DFT-HSE06 run on AgCl₃Li₂ (Immm) (remark: without LO-TO splitting) finished: highest optical phonon frequency at Γ = 374 cm^-1
DFT (LDA) run on AgBO₂ (I-42d) (remark: doubtful: it includes the strain energy of another functional's geometry) finished: ΔE relative to C2/m = 25.18 meV/atom
mBJ run on Pb3CdTe4 (C2/m) finished: reciprocal of the direction-averaged inverse hole effective mass = 0.186 m₀
WC run on CaCd₂Sb₂ (P-3m1), at 4 GPa finished: calculated E_g^dir = 0.377 eV
r2SCAN+D3(BJ)-ATM run on SrInAlSe4 (P4/nbm) finished: formation energy per atom = -1.3 eV atom⁻¹
DFT-PBEsol run on BaIrZnIn (R3m) finished: formation energy per atom = -0.2 eV atom⁻¹
DFT-HSE06 run on Zr2PbO2 (I4/mmm) finished: calculated electronic band gap = 0.0 eV
AM05 run on CaGa₂Zn (R-3m) finished: V/N = 20 Å³ per atom
MACE-MPA-0 (machine-learned potential) run on AlPt2Si2 (C2/m) (remark: without LO-TO splitting) finished: highest optical phonon frequency at Γ = 414 cm^-1
HSEsol run on rutile-type O₂Zr, at 2 GPa finished: V/N = 12 Å³ per atom [measured: O2Zr (P21/c) at ambient pressure: volume = 11.74 Å³/atom (diffraction)]
DFT-r2SCAN run on BaF₄Hg (P4/mmm) finished: strong-absorption onset (α = 10 μm⁻¹) = 4.318 eV, reflectance (589 nm) = 6.709 %, refractive index n (λ = 589 nm) = 1.699, Im(ñ) at 589 nm = 0.000, refractive index n (λ = 193 nm) = 1.739
DFT-PBEsol run on MgHg2O3 (Pmm2) finished: G_VRH = 9.48 GPa, E_Hill = 27.51 GPa, Poisson's ratio (Voigt–Reuss–Hill average) = 0.451, isotropic aggregate V_P = 3.515 km/s, transverse acoustic velocity v_T in polycrystalline form = 1.049 km/s, elastic Debye temperature θ_D = 143.7 K
PBEsol+DMFT run on CuOPdSb (P4/nmm) finished: maximum long-time d-shell magnetic moment in the paramagnetic phase = 0.331 μ_B, largest equal-time local magnetic moment of any d shell = 0.847 μ_B, QP mass enhancement = 1.557
r2SCAN-L run on Ge₂IrLaSn (I4mm) finished: density of states within about 0.2 eV of the Fermi energy = 0.374 states/eV per atom
BEEF-vdW run on NbTi₃Zn₂ (P4/mmm) finished: density of states within about 0.2 eV of the Fermi energy = 1.141 states/eV per atom
PET-OMAD-S (machine-learned potential) run on AuInSc₂ (P4/mmm), at 1 GPa finished: V/N = 20 Å³ per atom
DFT-HSE06 run on Ag2GeS3 (Cc) finished: lowest optical phonon frequency at Γ (imaginary shown as negative) = 25.96 cm^-1
DD-r2SCANH run on In4AlGaN6 (Pm), -1% uniaxial strain along [100] finished: calculated electronic band gap = 1.5 eV
PET-OMAD-S (machine-learned potential) run on Cs3Li2I5 (Imm2) finished: V/N = 40 Å³ per atom
DFT-PBEsol run on CoGe₈Ir₂Ni (I4/mmm) finished: formation energy per atom = -0.2 eV atom⁻¹
DFT-r2SCAN run on Pt5Ge (C2/m) finished: lowest optical phonon frequency at Γ (imaginary shown as negative) = 16.22 cm^-1
DFT-r2SCAN run on Mg₂O₃Zn (Cc), +1.2% (001) biaxial strain finished: strain energy per atom = 2.766 meV/atom, average in-plane stress (tensile positive) = 3.086 GPa
MACE-MPA-0 (machine-learned potential) run on Bi₂O₆Se (Ccce) finished: formation energy per atom = -1.2 eV atom⁻¹
DFT-PBEsol run on AlN₃Y₂ (P-3m1) finished: V/N = 12 Å³ per atom